DFT results

crystal & space group & case & functional & result & experiment \\
\hline
CuSr$_{4}$O$_{5}$ & P2$_{1}$/m & - & r²SCAN & formation energy -2.46 eV/atom & - \\
La$_{2}$S & P$\bar{3}$m1 & - & PBE & largest atomic moment 0.21 μB; magnetisation 0.00 T; size of the spin polarisation at Fermi level 0.0 %; lead of parallel spins over the best other order -13 meV per magnetic atom & - \\
CoBaOS & Cmcm & - & HSE06 & calculated band gap 3.12 eV & band gap 1.3 eV (single crystal, 295 K, optical conductivity from reflectance) \\
VKF$_{3}$ & P6$_{3}$/mmc & - & r²SCAN & net magnetic moment 0.00 μB/atom & - \\
YPt2Si2 & I4/mmm & no spin & r²SCAN & density 10.09 g/cm³; cohesive energy 6.03 eV/atom; states at Fermi level 0.316 per eV per atom & - \\
Cu$_{2}$BaO$_{4}$ & Cmmm & - & r2SCAN+rVV10 & density 5.08 g/cm³; energy above competing phases -58 meV/atom; cohesive energy 4.57 eV/atom & - \\
SrZnO2 & Pnma & - & r2SCANh & net magnetic moment 0.00 μB/atom & - \\
SrFe4Sb12 & Im-3 & - & r²SCAN & largest atomic moment 1.46 μB; magnetisation 0.00 T; size of the spin polarisation at Fermi level 0.0 %; lead of parallel spins over the best other order -45 meV per magnetic atom & - \\
ReOsO$_{6}$ & P4/mmm & - & r²SCAN & formation energy -1.43 eV/atom & - \\
BaRu2O6 & P-31m & - & r2SCAN+rVV10 & spin polarisation of a current along its best direction 0.0 %; largest altermagnetic splitting 0.00 eV; mean altermagnetic splitting 0.000 eV & - \\
VReTcP & I-4 & - & r²SCAN & bulk modulus 288 GPa & - \\
Mn5O8 & R-3m & - & r²SCAN & density 4.61 g/cm³; cohesive energy 4.96 eV/atom; states at Fermi level 0.179 per eV per atom & Mn5O8 (phase not stated): density 4.85 g/cm³ (293 K) \\